La2Rh3ZnSi4 (space group P-4m2), Co-on-Rh substitution (Co_Rh) (5-fold site), on 1 of 12 sublattice sites / DFT-PBEsol / density of states within about 0.4 eV of the Fermi energy 0.619 states/eV per atom
NbTi5C6 (space group P-3m1), Mg-on-Ti substitution (Mg_Ti) (site 1 of 3), on 1 of 20 sublattice sites / hybrid DFT (HSE06) (remark: doubtful: it includes the strain energy of another functional's geometry) / substitution energy 4.9 eV
CdZn5S5Se (space group Cm), neutral Zn vacancy (site 1 of 5), 36-atom cell, from the pure elements / hybrid DFT (HSE06) (remark: doubtful: it includes the strain energy of another functional's geometry) / formation energy 4.9 eV
Ti6CuTeSe (space group P-6) / SevenNet-0 (machine-learned potential) / formation energy from the elements -0.5 eV/atom
Ge7Si3 (space group I-4m2), Ga-on-Ge substitution (Ga_Ge) (site 3 of 4), on 1 of 21 sublattice sites / hybrid DFT (HSE06) (remark: doubtful: the k-mesh, or the interpolation on it, may be too coarse) / computed largest energy gap near the Fermi level 0.689 eV
Y3WHf3N8 (space group R-3m) / MACE-MPA-0 (machine-learned potential) / formation energy from the elements -1.6 eV/atom
YTaGe (space group P4/nmm) / HSEsol+SOC / computed energy band gap 0.0 eV
WMoS3Se (space group C2/m), 2D slab, 2L / HSE06+D3(BJ) / computed energy band gap 1.8 eV
CdZn7S6Te2 (space group Cm) / r2SCAN50+SOC / computed largest energy gap near the Fermi level 4.137 eV / computed occupied-unoccupied gap 4.137 eV
Ba2CuO3 (space group Immm), (100) surface, 7.5 Å thin film / MS-PBEl / density of states within about 0.2 eV of the Fermi energy 0.242 states/eV per atom
PdAu6In2 (space group C2/m) / SevenNet-l3i5 (machine-learned potential) / mean atomic volume 19 Å³ per atom
SrFeCoSi2, (100)-oriented film, around 12 angstroms thick, outermost strontium swapped out for calcium / DFT (r2SCAN) (remark: doubtful) / density of states within about 0.2 eV of the Fermi energy 0.405 states/eV per atom / spin polarization ratio near the Fermi energy -14.01 % / largest atomic spin magnetic moment 2.188 Bohr magnetons
Hf2TiVN4 (space group R-3m), (11-20) surface, 4.6 Å thin film / DFT-PBEsol / density of states within about 0.2 eV of the Fermi energy 0.619 states/eV per atom
lithium oxide (Li2O) (space group P42/mnm), (001) surface, 12.2 Å thin film / DFT (r2SCAN) / ionization potential 5.1 eV
V2Ti2O7 (space group P-1), (010) surface, 15.0 Å thin film / DFT-PBEsol / net magnetization 0.4 μB/atom
beta-calcium nitride / DFT (r2SCAN) / a-axis lattice constant 6.160 angstrom / c-axis length 16.52 angstrom; vs measured: a = 6.199, c = 16.63 Å
SrHN (space group Cmcm), (110) surface, 12.0 Å thin film / TM / surface formation energy 0.6 J/m²
α-zinc phosphide / DFT (LDA) / computed largest energy gap near the Fermi level 0.354 eV / computed occupied-unoccupied gap 0.354 eV; vs measured: band gap 1.5 eV
Ti2TaP (space group Cmcm) / MACE-MPA-0 (machine-learned potential) / formation energy from the elements -0.8 eV/atom
Co5Ni (space group P-62m), (10-10) surface, 7.4 Å thin film / DFT (r2SCAN) / computed energy band gap 0.0 eV
BeCd2SeTe2 (space group Imm2), (100) surface, 8.4 Å film / hybrid DFT (HSE06) / computed energy band gap 2.2 eV
FrOsF6 (space group R-3) / HSEsol / net magnetization 0.4 μB/atom
Co7Ga3 (space group C2/m), (010) surface, 4.0 Å thin film / PBEsol+DMFT / largest long-lived d-shell local moment in the paramagnetic state 1.614 Bohr magnetons / maximum short-time (τ = 0) d-shell moment 1.880 Bohr magnetons
Cd7S2Te5 (space group R3m), neutral vacancy on the Te sublattice (V_Te) (site 4 of 5), cell size N_atoms = 42 / hybrid DFT (HSE06) / computed largest energy gap near the Fermi level 0.921 eV / computed occupied-unoccupied gap 0.921 eV